Compound & Symmetry & Case & experiment & Functional & Remark & Result \\
\hline
HfSiO4 & F-43m, #216 & on the lattice of TiSiO4 & unstrained HfSiO4 (I41/amd): highest zone-centre phonon = 1018 cm⁻¹ (Raman spectroscopy) & DFT (PBE) & without LO-TO splitting & highest Γ-point phonon frequency 1233 1/cm \\
wurtzite AlN & P63mc & +2% uniaxial strain along [0001] & - & PET-MAD-S 1.6 (machine-learned potential) & - & strain energy Es 4.232 meV atom⁻¹; uniaxial stress (tension positive) 6.593 GPa \\
ScInGa2O6 & R3, #146 & - & - & optB88-vdW & - & calculated energy gap 2.91 eV \\
NaCrO2 & C2/m, #12 & - & - & HSE06 hybrid DFT & - & calculated energy gap 4.65 eV \\
Cs2TlVO4 & P21/m & - & - & PBE+U & - & magnetization M 0.00 μB per atom \\
InGaAsBi & Pmm2, #25 & - & - & DFT-LDA & - & VRH shear modulus G 24.14 GPa; Hill-averaged Young's modulus 62.68 GPa; Hill-averaged Poisson ratio 0.298; isotropic aggregate VP 3.537 km/s; shear sound speed (polycrystalline) 1.897 km/s; θD from the mean sound velocity 205.3 K \\
MgCdZn2Te4 & P-4m2, #115 & - & - & DFT (PBE) & - & me* 0.10 mₑ \\
Pd & Fm-3m & - & - & DFT (PBE) & doubtful & DOS within ~0.4 eV of EF 1.683 states/eV per atom \\
Ge5Si9 & R3m, #160 & -3% biaxial strain in the (0001) plane & - & DFT (PBEsol) & - & strain energy Es 25.68 meV atom⁻¹; mean in-plane normal stress in the tension-positive convention -6.644 GPa \\
Al5N3As2 & I-4m2, #119 & - & - & optB88-vdW & - & calculated energy gap 0.00 eV \\
PbFBr & P4/nmm & on the lattice of PbFCl & - & DFT (PBEsol) & - & orientationally averaged effective hole mass (harmonic average) 1.066 mₑ \\
Sn3GeSi2 & Imm2, #44 & - & - & r2SCAN meta-GGA & doubtful & DOS within ~0.2 eV of EF 0.032 states/eV per atom \\
Ga2AlN3 & P3m1 & - & Ga2AlN3 (alloy, P63mc): band gap = 4.09 eV (film, photoluminescence peak) & HSE06@PBE & - & calculated energy gap 3.44 eV \\
HfPtSSe3 & Pm, #6 & - & - & DFT-LDA & doubtful: it includes the strain energy of another functional's geometry & formation energy from the elements -0.86 eV per atom \\
Al3Co4 & R-3m, #166 & on the lattice of Fe3Co4 & - & DFT (PBE) & - & DOS within ~0.2 eV of EF 0.873 states/eV per atom; spin polarisation near the Fermi level -2.54 %; maximum spin magnetic moment on a single atom 0.824 μB \\
V2NbW2C5 & R-3m, #166 & at 10 GPa & - & DFT (PBEsol) & - & a-axis length 3.003 angstrom; cell parameter along the c axis 36.70 angstrom; density ρ 10.82 g/cm3; mean nearest-neighbour distance 2.104 angstrom; mean bond length between the V site and its 6 nearest neighbours 2.075 angstrom \\
CuTaS3 & Pnma, #62 & +1% biaxial strain in the (001) plane & - & r2SCAN meta-GGA & - & longest S bond length in the first coordination shell 2.748 angstrom; εzz (z normal to the (001) plane) -0.982 % \\
PbRuO3 & Pm-3m, #221 & - & - & DFT (PBEsol) & - & density ρ 9.754 g/cm3; mean nearest-neighbour distance 2.127 angstrom; a-axis length 3.929 angstrom; mean bond length between the Pb site and its 12 nearest neighbours 2.778 angstrom \\
Ge2C3 & R-3m, #166 & on the lattice of Si2C3 & - & DFT-LDA & - & DOS within ~0.2 eV of EF 0.150 states/eV per atom \\
corundum-type Ga2O3 & - & at 15 GPa & Ga2O3 (α, corundum, R-3c) at ambient pressure: band gap = 5.1 eV & DFT (PBE) & - & calculated energy gap 3.42 eV \\
AuGaTe2 & C2/m, #12 & - & - & MACE-MPA-0 (machine-learned potential) & - & cell volume per atom 25.1 A^3/atom \\
Cs2SnBr3I3 & Fmm2, #42 & +3% shear strain between [001] and [010] & unstrained Cs2SnBr3I3 (cubic, Fm-3m): band gap = 1.43 eV & MS2 & - & calculated energy gap 0.74 eV \\
Sr2RuNbO6 & I4/m, #87 & -1% uniaxial strain along [110] & - & DFT (PBEsol) & - & calculated energy gap 0.00 eV \\
Pb2Bi2Se5 & P-3m1, #164 & - & - & rev-vdW-DF2 & - & cell volume per atom 29.1 A^3/atom \\
MgCd2ZnTe4 & Cm & -2% biaxial strain in the (001) plane & - & DFT (PBE) & - & a-axis length 14.90 angstrom; cell parameter along the b axis 4.489 angstrom; cell parameter along the c axis 8.101 angstrom; density ρ 5.116 g/cm3; mean nearest-neighbour distance 2.746 angstrom; shortest Cd–X distance (X in the first shell) 2.829 angstrom \\
Mg2Sc2AlGaO8 & Pm, #6 & +1.6% uniaxial strain along [100], other dimensions held & - & PET-OMat-S (machine-learned potential) & - & strain energy Es 2.259 meV atom⁻¹; uniaxial stress (tension positive) 3.935 GPa \\
Cu2CdSnO4 & C2/m, #12 & -1.2% biaxial strain in the (100) plane & - & SevenNet-0+D3(BJ) (machine-learned potential) & - & cell volume per atom 13.9 A^3/atom \\
orthorhombic perovskite KNbO3 & - & +1% uniaxial strain along [100] & unstrained KNbO3 (orthorhombic perovskite, Amm2): highest zone-centre phonon = 600 cm⁻¹ (ceramic, 300 K, Raman) & DFT (PBE) & without LO-TO splitting & highest Γ-point phonon frequency 592 1/cm \\
Sc3GaC & Pm-3m, #221 & - & - & PBE+rVV10L & - & cell volume per atom 17.9 A^3/atom \\
Hg3SiO5 & P4/nmm & on the lattice of Cd3SiO5 & - & DFT (PBE) & - & mean nearest-neighbour distance 1.914 angstrom; average first-shell bond length around the Hg site 2.378 angstrom \\
ordered Hf0.5Zr0.5O2 & P-4m2, #115 & - & Hf0.5Zr0.5O2 (ferroelectric orthorhombic, Pca21): static permittivity = 40 (film, 10 nm, C-V measurement) & DFT (PBE) & doubtful & low-frequency dielectric constant 137.6 \\
TiGeSi2O8 & P3m1, #156 & at 20 GPa & - & PBEsol+U & - & orientationally averaged effective hole mass (harmonic average) 1.736 mₑ \\